Computed values

A 2D sheet of Sn5Ge3O8 (space group Pmm2) (2 monolayers) was studied in r2SCAN, where its calculated band-gap energy equals 0.65 eV.

The (11-20) surface of GaAlAsSb (space group R3m) (6.3 Å film) was studied in HSE06, where its calculated band-gap energy equals 0.73 eV.

Within r2SCAN+SOC, the (10-10) face of PtPd2Au (space group R-3m) (t_film = 8.0 Å) is found to have a calculated band-gap energy of 0.00 eV.

ZnAl2Se4 (space group Fd-3m) was studied in GW (G0W0@HSE06), where its calculated band-gap energy equals 2.80 eV. Measurements on ZnAl2Se4 (I-4) find a band gap of 3.5 eV (single crystal, 298 K).

SrSnS2 (space group Cm) was studied in AM05, where its calculated band-gap energy equals 0.54 eV.

KAuC2 (space group P4/mmm) was studied in DSH, where its calculated band-gap energy equals 3.65 eV.

The (1 0 0) face of CoAgAl2 (space group I-4m2) (t_film = 7.3 Å) was studied in HSE06, where its calculated band-gap energy equals 0.00 eV.

The (1 1 0) face of ZrTi2C3 (space group I4/mmm) (t_film = 6.7 Å) was studied in PBEsol, where its calculated band-gap energy equals 0.00 eV.

Within HSE06, Sc6RuGa2 (space group P-62m) is found to have a calculated band-gap energy of 0.00 eV.

The (0 0 1) face of AuAg6Zn2 (space group C2/m) (t_film = 9.5 Å) was studied in r2SCAN, where its calculated band-gap energy equals 0.00 eV.

Ta3WMo8 (space group Immm) was studied in BLYP, where its calculated band-gap energy equals 0.00 eV.

Pd3Ag4 (space group Immm) was studied in r2SCAN+D3(BJ)-ATM, where its calculated band-gap energy equals 0.00 eV.

The (0 0 1) face of CaPd4P2 (space group P42/mnm) (t_film = 9.2 Å) was studied in rev-vdW-DF2, where its calculated band-gap energy equals 0.00 eV.

Within HSE06, YSc2Pd4In (space group R-3m) is found to have a calculated band-gap energy of 0.00 eV.

Within TM, a slab model of the (11-20) surface of BaAuGe (about 9 Å thick, orientation given in the ordered crystal's axes, with lanthanum in place of the outermost barium) is found to have a calculated band-gap energy of 0.00 eV.

Within HISS, the (1 1 0) face of TiGeO4 (space group C2/m) (t_film = 7.0 Å) is found to have a calculated band-gap energy of 5.48 eV.

Within DD-RSH-CAM, CaZrGe2O7 (space group C2) is found to have a calculated band-gap energy of 7.67 eV.

The (1 0 0) face of Ag2HgGeSe4 (space group I-42m) (t_film = 11.8 Å) was studied in r2SCAN+D3(BJ), where its calculated band-gap energy equals 1.01 eV.

The (010) surface of Mn2Co3Al (space group Cmmm) (5.9 Å film) was studied in HSE06, where its calculated band-gap energy equals 0.00 eV.

Within r2SCAN, Ti5Nb4 (space group Fmmm) is found to have a calculated band-gap energy of 0.00 eV.

Within HISS, the (10-11) face of Sc3Zr2N4 (space group R-3m) (t_film = 11.0 Å) is found to have a calculated band-gap energy of 0.00 eV.

K2NiF4-type Ca2SiO4 (space group I4/mmm) was studied in AM05, where its calculated band-gap energy equals 4.29 eV.

The (1 0 0) face of V4Al3 (space group I4/mmm) (t_film = 4.7 Å) was studied in HSE06, where its calculated band-gap energy equals 0.00 eV.

Cd4MgZn3S2Te6 (space group Cm) was studied in BEEF-vdW, where its calculated band-gap energy equals 0.50 eV.

A (110) film of HfIrSn (about 9 Å thick) was studied in HSE06, where its calculated band-gap energy equals 0.00 eV.

Within CAM-B3LYP, Zr2TiS3Se3 (space group R3) is found to have a calculated band-gap energy of 3.55 eV.

The (1 0 0) face of WTaAs3 (space group C2/m) (t_film = 11.0 Å) was studied in HISS, where its calculated band-gap energy equals 0.00 eV.

Within mBEEF, AgSbTe2 (space group Fd-3m) is found to have a calculated band-gap energy of 0.00 eV. As measured, AgSbTe2 (alloy, Fm-3m) has a band gap of 0.3 eV (optical reflectance).

Within HSE06, the (10-10) face of LiRhS2 (space group P-3m1) (t_film = 9.3 Å) is found to have a calculated band-gap energy of 0.70 eV.

The (1 0 0) face of KPbF2Br (space group Cmcm) (t_film = 5.9 Å) was studied in HSE06, where its calculated band-gap energy equals 4.92 eV.

The (0 1 0) face of Cd5S2Se2Te (space group Cm) (t_film = 8.6 Å) was studied in HISS, where its calculated band-gap energy equals 2.72 eV.

Within HSE06, the (1 0 0) face of V8Mo (space group I4/mmm) (t_film = 17.9 Å) is found to have a calculated band-gap energy of 0.00 eV.